When ordered Mg0.5Hg0.5S in R-3m is calculated with HSEsol, the magnetic moment per atom is 0.0 μB per atom.

When SnGaInZnO6 in R3 is calculated with HSE06, the enthalpy of formation is -1.6 eV/atom.

When FeBiO3 in Pna2_1 is calculated with r²SCAN+U, the mass per unit volume is 7.66 g/cc and the formation energy ΔEcp relative to the most competing phases is 8 meV per atom. Measurements on FeBiO3 (R3c) find a density of 8.4 g/cm³.

When the (100) Ir8V2Nb3Ta3Ge8 surface in Pmm2 is calculated with r2SCAN, the surface formation energy is 2.7 J/m2.

When Mg4Zr12C3N13 in R-3m is calculated with r2SCAN, the bulk modulus B is 237 GPa.

When InCl2F in Immm (wavelength: 193, thickness: 2000, diameter: 80, bias: 5, gap: HSE06, bands: semilocal) is calculated with a photodiode's simulation (drift-diffusion, with HSE06's gap and AMSET on r²SCAN's bands), the photodiode 3 dB bandwidth is 2.12 GHz, the quantum efficiency at a wavelength of 193 nm is 100 %, the bandwidth × quantum efficiency is 2.12 GHz and the saturation photocurrent density is 119.5 A/cm².

We ran Meep, on r²SCAN with the gap of HSE06 on Au2Bi4O9 in P-42_1c and found that its zone efficiency of a planar lens at 633 nm is 59 %.

When NiCaO2 in R-3m is calculated with r²SCAN+U, the mass per unit volume is 4.88 g/cc and the formation energy ΔEcp relative to the most competing phases is 57 meV per atom.

We ran a learned potential, on a structure that the potential relaxed and DFT didn't on Sn9Ge in P1 and found that its volume of the MLFF-optimized structure without DFT optimization is 35.42 Å³ per atom, its formation energy from a machine-learning potential on its own relaxed structure without DFT relaxation is 0.137 eV/atom and its MLIP energy above competing phases (MLIP-relaxed structure, no DFT relaxation) is 137 meV per atom.

When La3Be2P4N11 in P4bm is calculated with r2SCAN, the magnetic moment per atom is 0.0 μB per atom.

When Sb2O5 in C2/c is calculated with r2SCAN, the cell volume per atom is 12 Å³ per atom. Experimentally, it has a volume of 11.37 Å³/atom (diffraction).

When Ni2TaTe2 in Pnma is calculated with r2SCAN, the enthalpy of formation is -0.4 eV/atom.